Computed values

We ran r²SCAN on Ag2Tl3SbTe4 (C2/m) and found that its electronic permittivity is 18.53.
Experiment gives Si3N4 (amorphous) an electronic permittivity of 3.8. When spinel Si3N4 (gap: HSE06, wavelength: 589, thickness: 500) is calculated with r2SCAN with independent particles and HSE06's gap, the spread of the onset of absorption between polarisations is 0.00 eV, the absorption coefficient at 589 nm is 0.00 per μm, the electronic permittivity by independent particles is 4.65 and the Abbe number is 58.4.
We ran r2SCAN+rVV10 on Tc3SnAs6 (Cmce) and found that its lowest optical vibration at Γ is 78 cm⁻¹ and its highest vibration at Γ, with the longitudinal shift is 328 cm⁻¹.
When PtBaP (P2_13) is calculated with r2SCAN, for the best-conducting or the mean polarisation (remark: above a zero of ε1 at 0.24 eV that is too damped to count), the energy of the lowest plasmon for the best-conducting or the mean polarisation is 12.40 eV.
In experiments on UB2O6 (C2/c), the volume is 12.85 Å³/atom (diffraction). We ran r2SCAN+rVV10 on UB2O6 (C2/c) and found that its volume is 12.4 Å³ per atom.
We ran HSE on CuLi3O2 (Ibam) and found that its calculated least direct gap is 3.15 eV.
When Y3H2S3 (I4/mmm) is calculated with r2SCAN+rVV10, from the optical spectrum, the plasma energy of the free electrons is 3.02 eV.
We ran r²SCAN on Os4V3Li (Im-3m) and found that its density is 14.52 g/cm³, its cohesive energy is 6.24 eV/atom and its states at Fermi level is 0.415 per eV per atom.
We ran r2SCAN+rVV10 on NiTiNa2H6 (P4/mmm) and found that its volume is 9.2 Å³ per atom.
When TlBaLaF6 (P-6) is calculated with HSE, the calculated band gap is 5.11 eV.
We ran isotropic Eliashberg theory in PBEsol on La2TeI2 (R-3m) and found that its superconducting temperature by isotropic Eliashberg theory is 0.1 K.
When NaRbTe (P-62m) is calculated with Pollmann-Büttner model on r2SCAN+rVV10, with the ions' screening, the binding energy of the direct exciton with the ions' screening is 0.0783 eV and the radius of the direct exciton with the ions' screening is 13.2 Å.
We ran r2SCAN+rVV10, for the best-conducting or the mean polarisation on La2H5 (R-3m) (wavelength: 633, thickness: 10) and found that its energy of the lowest plasmon for the best-conducting or the mean polarisation is 13.91 eV and its photon energy at which transitions between bands give an ε2 of 1 for the best-conducting or the mean polarisation is 0.40 eV.
When Cs3CuAu2As2 (C2/m) is calculated with r²SCAN, the net moment is 0.00 μB per atom.
We ran HSE on GaLaGeI (P-3m1) and found that its calculated band gap is 0.68 eV.
When K2HfAs2O6 (R-3m) is calculated with G₀W₀@r2SCAN, the calculated excess of the least direct gap over the band gap by G0W0, before the exciton is 0.42 eV.
When CuAs2 (paxite, P21/c) is measured, the density is 5.97 g/cm³ (calculated from X-ray cell). We ran r²SCAN on CuAs2 (Pa-3) and found that its density is 6.81 g/cm³, its energy above competing phases is 98 meV/atom, its cohesive energy is 3.12 eV/atom and its states at Fermi level is 0.42 per eV per atom.
We ran G₀W₀@r2SCAN (with r2SCAN's spin-orbit coupling added) on Rb2SiTe3 (C2/m) and found that its calculated least direct gap by G0W0 with spin-orbit coupling is 2.45 eV and its calculated excess of the least direct gap over the band gap by G0W0 with spin-orbit coupling is 0.11 eV.
When AgNO3·H2O (P1) is calculated with r2SCAN+D4, the volume is 11.0 Å³ per atom.
When Li7Si2 (P-6m2) is calculated with r²SCAN, the net moment is 0.00 μB per atom.
We ran r²SCAN on LaNaGeSe4 (P2_1) and found that its calculated band gap is 2.05 eV.
We ran r2SCAN+rVV10 on Ba2H2ICl (P4mm) and found that its volume is 26.6 Å³ per atom.
When Pd3Cs2S4 (Fmmm) is calculated with r2SCAN+rVV10 with independent particles and HSE06's gap, at 589 nm, the birefringence at 589 nm, if that lies below the direct gap is 0.090 and the refractive index at 589 nm, if that lies below the direct gap is 2.79.
When Zn2SrP2 (P-3m1) is calculated with HSE06 with spin-orbit coupling where it matters, the mean electron mass is 0.34 electron masses.
We ran a learned potential, on a structure that the potential relaxed and DFT didn't on Al2Zn2Zr (I4/mmm) and found that its volume by a learned potential, on a structure that it relaxed and DFT didn't is 16.67 Å³ per atom, its formation energy by a learned potential, on a structure that it relaxed and DFT didn't is -0.196 eV per atom and its energy above rivals by a learned potential, on a structure that it relaxed and DFT didn't is 202 meV per atom.
We ran r2SCAN+rVV10 on MoCa2N3 (P-1) and found that its energy of formation is -1.14 eV per atom.
Experiment gives BeP2O6 (P21/c) a volume of 11.51 Å³/atom (diffraction). We ran r2SCAN+rVV10 on BeP2O6 (I-42m) and found that its volume is 15.1 Å³ per atom.
When Rh2BaGeAs (I4mm) is calculated with r²SCAN, the density is 7.53 g/cm³, the energy above competing phases is -13 meV/atom, the cohesive energy is 4.83 eV/atom and the states at Fermi level is 0.44 per eV per atom.
When Mg3BaTe (P-6m2) is calculated with GGA-PBEsol, the calculated band gap is 0.00 eV.
We ran r²SCAN on CsGe4(SeH)3Se7 (R3) and found that its electronic permittivity by r2SCAN is 4.46.
When CdCu4Sr4 (P-3m1) is calculated with r²SCAN, the net moment is 0.00 μB per atom.
Measurements on GaSe (P-6m2) find a smallest direct gap of 2.02 eV (2H epsilon layered hexagonal, 300 K, optical absorption). When GaSe (P-6m2) is calculated with HSE, the calculated least direct gap is 1.85 eV.